Calculated properties

compound, space group, functional, volume [A^3/atom], experiment
lanthanum copper tin sulfide LaCuSnS3, P2_1/m, vdW-DF-cx, 23, -
lithium arsenide Li3As, Fm-3m, DFT (PBEsol), 14, Li3As (P63/mmc): volume = 16.27 Å³/atom (diffraction)
tin silicide SnSi3, R-3m, CHGNet 0.3.0 (machine-learned potential), 24, -
cadmium scandium nitride CdSc3N, Pm-3m, DFT (PBEsol), 17, -
LaAs2O4Br, P4/mmm, MACE-MPA-0 (machine-learned potential), 16, -
Cs2H2SeS, Pm, PET-OMat-S+D3(BJ) (machine-learned potential), 32, -
NaAlPH, P6_3mc, DFT (PBEsol), 17, -
Ti2As, P-62m, LAK, 16, -